Formula & Space group & System & lab value & Theory & Remark & Result \\
\hline
monoclinic SnGeS₂Se₂ & Pm, No. 6 & - & - & PBE+D3(BJ) & - & unit-cell edge length a 5.872 Å; b-axis lattice constant 3.633 Å; unit-cell edge length c 6.309 Å \\
CuGaAl & F-43m & neutral Cu-on-Ga antisite, 24-atom cell & - & PBE+D3 & - & density of states within about 0.4 eV of the Fermi energy 0.291 states/eV per atom \\
fluorite-type CoSi2 & Fm-3m & (111) surface, 9.3 Å film & - & MACE-MPA-0 (machine-learned potential) & - & surface energy σ 1.50 J/m^2 \\
trigonal CuAl₃ & P3̄m1, No. 164 & (101̄0) facet, film thickness 9.7 Å & - & DFT-PBE & doubtful: it includes the strain energy of another functional's geometry & surface energy σ 0.63 J/m^2 \\
zinc-blende CdS & - & - & volume 24.81 Å³/atom (diffraction) & Stillinger-Weber (force field) & - & volume per atom 24.8 Å³/atom \\
monoclinic IrAgTe₄ & P2₁/c, No. 14 & - & - & PET-MAD-S 1.6 (machine-learned potential) & - & ΔH_f -0.18 eV/atom \\
trigonal ordered InP₀.₅As₀.₅ & P3m1, No. 156 & tin substituting for indium (site 3 of 6), substituted fraction x = 1/18 & - & DFT (LDA) & - & unit-cell edge length a 4.210 Å; unit-cell edge length c 20.51 Å; average nearest-neighbor distance at the 4-coordinate dopant site 2.627 Å; relative change in volume per atom 0.753 % \\
rhombohedral ordered GaTe₀.₅Se₀.₅ & R3m, No. 160 & two-dimensional structure, 1L & - & PET-OMat-S+D3(BJ) (machine-learned potential) & - & cleavage energy E_cl 0.31 J/m^2 \\